Simulation summary

Hg3Zn3TeSe5 [No. 157] was studied in Stillinger-Weber (force field), where its atomic volume equals 26.3 Å³ per atom.
Within LDA, Se substituting for N in Ti2CN [No. 166] (x_Se = 25%) is found to have a D(E) averaged from about 0.4 eV below to about 0.4 eV above EF of 0.371 states/eV per atom.
The (100) face of V3B4 [No. 71] (5.9 Å thick layer) was studied in r2SCAN, where its work function Φ equals 4.62 eV.
A neutral Al vacancy (site 2 of 2) in MgAl3B8 [No. 191] (48-atom cell, chemical potentials of the pure elements) was studied in PET-OMat-S (machine-learned potential), where its defect formation enthalpy ΔHf equals 0.23 eV.
TiGeO4 [No. 44] was studied in PBEsol, where its calculated energy gap equals 3.58 eV.
A neutral Al vacancy in ScAl3N4 [Pm-3m] (32-atom cell, from the pure elements) was studied in PBE (remark: doubtful), where its defect formation enthalpy ΔHf equals 6.48 eV.
Within SevenNet-0 (machine-learned potential), Na2ZnGeO4 [No. 20] is found to have an atomic volume of 14.1 Å³ per atom. When Na2ZnGeO4 (Pc) is measured, the volume is 13.26 Å³/atom (diffraction).
The (0001) surface of InGaO3 [R-3] (14.1 Å film) was studied in PBE0@PBE, where its CBM depth below vacuum equals 3.79 eV.
Within PBEsol, a (100) film of VO2 (about 9 Å thick, with Se for the outermost O) is found to have a calculated energy gap of 0.00 eV.
Within HSE06, LaAlNb2O8 [Cm] is found to have a calculated energy gap of 4.46 eV.
The (100) face of TaNbC2 [No. 12] (15.7 Å thick layer) was studied in PBE (remark: doubtful: it includes the strain energy of another functional's geometry), where its surface energy σ equals 3.25 J m-2.
Within revPBE+D3(BJ), the (11-20) surface of CdZnSe2 [R3m] (6.3 Å film) is found to have an ionisation energy of 5.56 eV.
The (110) surface of InGaSe2 [P4/mmm] (8.6 Å film) was studied in vdW-DF-C09 (remark: doubtful: it includes the strain energy of another functional's geometry), where its surface energy σ equals 0.46 J m-2.
The (0001) face of In [No. 166] (14.2 Å thick layer) was studied in PBE, where its D(E) averaged from about 0.2 eV below to about 0.2 eV above EF equals 0.498 states/eV per atom.
Within PET-OMat-S (machine-learned potential), the (010) face of In2AlAs2Sb [No. 44] (8.6 Å thick layer) is found to have a surface energy σ of 0.48 J m-2.
A neutral Ga-on-Al antisite in Ga2AlN3 [Imm2] (30-atom cell) was studied in HSE06@PBE, where its calculated largest Eg near the Fermi energy equals 3.676 eV and its calculated energy of the lowest unoccupied state relative to the highest occupied state equals 3.676 eV. Experiment gives Ga2AlN3 (alloy, P63mc) a band gap of 4.09 eV (film, photoluminescence peak).